DFT results

MACE-MPA-0 (machine-learned potential) gives InAlBP₃ in Imm2, #44 a lowest optical-branch frequency at the BZ center (negative for an imaginary mode) of 71.28 cm^-1. r²SCAN gives GeSi₁₃ in Cm, #8 (at 1.5 GPa) a lattice constant a of 16.72 Å, a lattice parameter b of 3.839 Å, a length of lattice vector c of 9.397 Å, a D_calc of 2.599 g/cm^3, a nearest-neighbor distance averaged over all atoms of 2.345 Å and a minimum first-shell distance around Si of 2.338 Å. OFR2 gives Hf₄GaGeSi₂ in P6̄m2, #187 a volume of 19.4 Å^3/atom. MACE-MPA-0 (machine-learned potential) predicts that Nb₃Ru₄In in R3̄m, #166 has an E_form of -0.24 eV/atom. MS1 predicts that MnCo₃Al₂ in P3̄m1, #164 (uniaxial strain ε = -1.5% along [0001]) has a magnetic moment per atom of 0.69 μB/atom. rVV10 gives Cu2ZrTe3 in P21/m a theoretical electronic band gap of 0.00 eV. r²SCAN predicts that Fe₃Pt₄Cu in P4/mmm, #123 has a DOS within ~0.2 eV of E_F of 0.589 states/eV per atom, a near-E_F spin polarization of -50.43 %, an arithmetic mean of the Voigt and Reuss shear moduli of 81.46 GPa, an E_Hill of 217.0 GPa, a single-crystal elastic constant C11 of 366.1 GPa and a single-crystal elastic constant C12 of 105.7 GPa. MACE-MPA-0 (machine-learned potential) predicts that Ir3GaB in R-3m has an incompressibility of 212 GPa. r²SCAN gives rock salt indium(III) arsenide in Fm3̄m, #225 a volume of 22.9 Å^3/atom. Experimentally, InAs (F-43m) has a volume of 27.79 Å³/atom (diffraction). r2SCAN+D3(BJ) predicts that HfVSn₂S₈ in P3m1, #156 (under biaxial strain of -0.5% in the (0001) plane) has a volume of 21.3 Å^3/atom. r²SCAN gives In3B2SbAs4 in Imm2 an E_form of 0.10 eV/atom. HSEsol gives Mn₅Fe in Cm, #8 (under biaxial strain of +0.8% in the (100) plane) a theoretical electronic band gap of 0.00 eV. HSE06 predicts that CuPdAu2In in P3m1 has an E_form of -0.22 eV/atom. r2SCAN+rVV10 predicts that SrGe₂I₆ in C2/m, #12 (under biaxial strain of +1% in the (001) plane) has a theoretical lowest direct band-gap energy E_dir of 2.602 eV. PBEsol gives LaBiO₂Te in P2₁/m, #11 a volume of 22.6 Å^3/atom. HSE03 gives Ni₃Cu₆Sn₂Bi in P3m1, #156 a theoretical electronic band gap of 0.00 eV. PBEsol+D3(BJ) gives Ca₂Ga₂O₅ in Ima2, #46 a theoretical electronic band gap of 2.31 eV. r2SCAN+rVV10 predicts that HfZr₂Ru₄Ge₄ in Immm, #71 has a volume of 16.3 Å^3/atom. vdW-DF gives RuIr₃O₈ in Immm, #71 a DOS within ~0.4 eV of E_F of 0.515 states/eV per atom. HSE06 gives Na₅InF₈ in I4̄, #82 a D_calc of 3.826 g/cm^3, a nearest-neighbor distance averaged over all atoms of 2.212 Å, a lattice constant a of 6.937 Å, a length of lattice vector c of 6.886 Å and a minimum In–neighbor distance d_min of 2.125 Å. PBEsol predicts that Cr2Pd3Pt3 in Fmmm (spins alternating (100) planes) has a theoretical electronic band gap of 0.00 eV. MACE-MPA-0 (machine-learned potential) gives Au₄MnS₄ in I4̄2m, #121 an E_form of 0.03 eV/atom. PBEsol+DMFT gives Ti₄CrN₄ in I4/m, #87 (under biaxial strain of +1.2% in the (001) plane) a theoretical electronic band gap of 0.00 eV. WC predicts that TiOsFeAl in F4̄3m, #216 (under biaxial strain of +1.2% in the (001) plane) has a DOS within ~0.2 eV of E_F of 0.763 states/eV per atom, a ⟨v_F⟩ of 2.659 10⁵ m/s, a near-E_F spin polarization of -68.57 % and a max. atomic spin moment m_s of 0.991 μB.